Computed values

Task: estimate the revPBE result for AlSc2 [No. 194].
Answer: Sc spin moment 0.00 Bohr magnetons

Q: What does DFT-PBE give for ytterbium [No. 225]?
A: The V/N is 35.6 A^3/atom.
Experiment gives Yb (P63/mmc) a volume of 41.63 Å³/atom (diffraction).

Q: What does r2SCAN+rVV10 give for K3B6O10Cl [R3m]?
A: The a-axis lattice constant is 10.049 angstrom and the c is 8.748 angstrom.
As measured, it has a = 10.062, c = 8.836 Å (293 K, diffraction).

Q: What does DFT-r2SCAN give for yttrium chromate(V) [No. 141]?
A: The cohesive energy (E_c) is 5.98 eV atom⁻¹.